Computed values

[hybrid DFT (HSE06)] AuK2CsO2 in Pnnm: computed band gap = 2.97 eV
[r2SCAN+rVV10] ZrLaAs in I4/mmm: formation energy = -1.15 eV per atom
[DFT (r2SCAN)] RhKF6 in R-3: largest atomic moment = 1.00 μB, magnetisation = 0.00 T
[r2SCAN+rVV10] Tl8Rb2S5 in C2/m: volume = 31.8 Å³ per atom
[DFT (r2SCAN)] Ni2KF6 in Fm-3m: volume = 12.7 Å³ per atom
[DFT (r2SCAN)] BaPt2As2 in P4/nmm: formation energy = -0.84 eV per atom
[DFT (r2SCAN)] VNiLi2O4 in Cm: density = 4.58 g/cm³, energy above competing phases = 100 meV/atom, cohesive energy = 5.12 eV/atom
[DFT-PBE] SnCoZrLi in F-43m: computed band gap = 0.98 eV
[DFT-PBE] Gd2NaAsS2 in P-3m1: volume = 24.3 Å³ per atom
[r2SCAN+rVV10] Tl2Cl3 (thallium sesquichloride) in R-3: density = 5.52 g/cm³, cohesive energy = 2.84 eV/atom [experimental value: Tl2Cl3 (phase not stated): density = 5.9 g/cm³]
[DFT (r2SCAN)] TiCaSrO4 in Cmcm: energy above competing phases = 73 meV/atom
[r2SCANh] Cs2HgGeO4 in C2: computed least direct gap = 3.65 eV, density = 6.34 g/cm³
[r2SCAN+U] PdFeKF6 in Pnma: net magnetic moment = 0.00 μB per atom
[DFT (r2SCAN)] AuNa2CsTe2 in I4/mmm: formation energy = -0.96 eV per atom
[DFT (r2SCAN)] Mn2Ba8As2O7 in R-3m: largest atomic moment = 3.88 μB, magnetisation = 0.00 T, size of the spin polarisation at Fermi level = 0.0 %, lead of parallel spins over the best other order = -347 meV per magnetic atom
[DFT (r2SCAN)] PaLaO4 in I41/amd: density = 8.57 g/cm³, energy above competing phases = 35 meV/atom
[DFT-PBE] Os2KO6 in P4/mmm: volume = 12.6 Å³ per atom [experimental value: Os2KO6 (Fd-3m): volume = 14.25 Å³/atom (diffraction)]
[r2SCAN+U+rVV10] TlCoCl3 in Pm-3m: net magnetic moment = 0.00 μB per atom
[r2SCAN+rVV10] NaTlHg2F6 in Pmc21: formation energy = -1.94 eV per atom
[hybrid DFT (HSE06)] NaK4Te3 in I4/m: computed least direct gap = 0.91 eV
[DFT-PBE] Sn3TlAuRb4 in Cc: computed least direct gap = 0.41 eV
[DFT-PBE] Li2NiF4 (lithium tetrafluoronickelate(II)) in Imma: net magnetic moment = 0.00 μB per atom
[DFT (r2SCAN)] vacancy-ordered double perovskite K2TiCl6 in Fm-3m: volume = 26.3 Å³ per atom [experimental value: volume = 26.08 Å³/atom (diffraction)]
[DFT (r2SCAN)] ZrCCl8 in P-1: net magnetic moment = 0.00 μB per atom